DFT results

Compound	Space group	System	Functional	Remark	Result	expt.
Cu2GaTlS4	I-42m	-	MACE-MPA-0 (machine-learned potential)	-	G_VRH 23.58 GPa; Young's modulus (Voigt–Reuss–Hill average) 62.72 GPa; elastic stiffness c11 84.18 GPa; elastic stiffness c12 53.02 GPa; elastic stiffness c13 51.41 GPa; elastic stiffness c33 75.04 GPa	-
Al4 As3 In2 N3	P3m1	-	r2SCAN	-	volume per atom 18 Å^3/atom	-
rubidium tin tribromide	R-3c	-	HSE06	-	volumetric mass density 3.830 g cm⁻³; mean distance to the closest neighbouring atom 3.062 Å; length of lattice vector a 8.232 Å; c-axis length 19.68 Å; average bond length from Rb to its 9 closest atoms 3.896 Å	-
Al1 Nb1 Ru2	Fm-3m	uniaxial [001] strain of -0.8%	r2SCAN	without LO-TO splitting	highest Γ-point phonon frequency 314 cm⁻¹	-
Mn4 S1 Se3	Cm	-	r2SCAN	not the ground state	E_f -0.9 eV/atom	-
alpha-NaAlO2	R-3m	-	TM	doubtful: it includes the strain energy of another functional's geometry	E_f -2.6 eV/atom	NaAlO2 (Pna21): formation enthalpy -273 kcal/mol (298 K)
Hf1 S5 Se1 Sn2	Cm	-	PET-MAD-S 1.6+D3(BJ) (machine-learned potential)	-	E_f -1.0 eV/atom	-
elemental silicon	C2/m	uniaxial [100] strain of +1%	PBEsol	-	strain-induced change in total energy 0.724 meV atom⁻¹; uniaxial stress σ (positive in tension) 1.159 GPa	-
Sr2TeCl2	P-3m1	-	r2SCAN	-	length of lattice vector a 4.809 Å; c-axis length 8.056 Å; volumetric mass density 3.846 g cm⁻³; mean distance to the closest neighbouring atom 3.059 Å	-
La3YO6	Cm	-	HISS	-	energy relative to the composition-weighted average of La2O3 and Y2O3 in their P-3m1 forms 22.44 meV atom⁻¹	-
InGa4N5	Imm2	-	PBEsol	-	polycrystalline transverse sound velocity 3.801 km/s; θD^el 549.0 K	-
ε-dititanium nitride	-	-1% (110) biaxial strain	MACE-MPA-0 (machine-learned potential)	-	volume per atom 12 Å^3/atom	unstrained Ti2N (P42/mnm): volume 12.37 Å³/atom (diffraction)